Computed values

Sn4Au2NiCo [#12] (-1.5% (001) biaxial strain) was studied in r2SCAN meta-GGA, where its volume equals 19.2 Å³/atom. Within PET-OMat-S (machine-learned potential), FeNaO2 [#12] (under uniaxial strain of +1% in the [001] direction) is found to have a volume of 11.0 Å³/atom. Experiment gives unstrained FeNaO2 (Pna21) a volume of 13.60 Å³/atom (diffraction). Within r2SCAN meta-GGA, 33R-SiC [R3m] (+1.6% uniaxial strain along [0001]) is found to have a volume of 10.5 Å³/atom. As measured, unstrained SiC (P3m1) has a volume of 10.35 Å³/atom (diffraction). AlCl3 [#12] (-0.75% (001) biaxial strain) was studied in PBE+D3(BJ), where its volume equals 22.1 Å³/atom. Measurements on unstrained AlCl3 (C2/m) find a volume of 22.09 Å³/atom (diffraction). Ru2BiKO6 [#123] was studied in DFT (PBEsol), where its volume equals 11.9 Å³/atom. NiCo2Fe [#123] was studied in EAM (force field), where its volume equals 11.2 Å³/atom. WMo3Se8 [Pmm2] was studied in GFN1-xTB (tight binding) (remark: doubtful: it relaxed to a cell whose proportions differ from the given one's by over 8%), where its volume equals 19.7 Å³/atom. Within DFT (PBEsol), body-centered cubic Ni is found to have a volume of 10.5 Å³/atom. Measurements on Ni (Fm-3m) find a volume of 10.94 Å³/atom (293 K, diffraction). Within PET-OMAD-S (machine-learned potential), ScMgGe2 [#38] (+1.6% (001) biaxial strain) is found to have a volume of 19.2 Å³/atom. ordered Mg0.4Zn0.6O [#119] was studied in DFT (PBE), where its volume equals 12.3 Å³/atom. Within PET-OMat-S+D3(BJ) (machine-learned potential), MgI2 [#166] is found to have a volume of 33.5 Å³/atom. Experimentally, MgI2 (P-3m1) has a volume of 34.18 Å³/atom (150 K, diffraction). Within DFT (PBE), C11b CuHf2 is found to have a volume of 18.9 Å³/atom. Experiment gives CuHf2 (I4/mmm) a volume of 18.64 Å³/atom (diffraction).